Simulation summary

1. (1 3 0) Ag1 Ba1 Nd1 Te3 surface [Cmcm, #63]: r2SCAN+rVV10 (remark: 4f levels left out) ionization potential 4.5 eV
2. FeGaO3 [P63/mmc]: r2SCAN+U shear modulus 66 GPa, Young's modulus 178 GPa
3. (1 0 0) Ge1 Li1 Te2 surface [P-1, #2]: r2SCAN+rVV10 surface energy 0.2 J/m²
4. Cu2 La2 O5 [P2/c, #13]: r2SCAN+U calculated least direct gap 1.44 eV
5. Lu1 Ni1 O2 [I4_1/amd, #141], double counting: following, bands: pbesol, kelvin: 600: PBEsol+DMFT at 600 K, paramagnetic gap of the paramagnet by DMFT 2.3 eV, paramagnet's largest lasting local moment along one axis by DMFT 0.95 μB, largest instantaneous local moment along one axis by DMFT 1.04 μB
6. Pd1 Pt1 Y4 [Pmc2_1, #26]: DFT (r2SCAN) volume 25 Å³ per atom
7. Cr1 Pd1 Se3 [P3, #143]: r2SCAN+rVV10 volume 20 Å³ per atom
8. Ge4TeSe3 [R3m], (10-14) surface: r2SCAN+rVV10 surface energy 0.3 J/m²
9. Se (elemental selenium) [P-3m1, #164], ISPIN = 1: r2SCAN+rVV10 volume 24 Å³ per atom [expt.: Se (P21/c): volume 28.47 Å³/atom (173 K, diffraction)]
10. Hg1 Pd1 Se2 [P4_2/mmc, #131]: r2SCAN+rVV10 volume 25 Å³ per atom
11. Co1 Fe1 Ga1 O7 Sc2 [P6_3mc, #186], transition: Néel: HSE06 fit to orders Curie-Weiss temperature by the fit to orders in HSE06 -932 K
12. ScAlTiO5 [Pnnm]: DFT (r2SCAN) calculated band gap 4.2 eV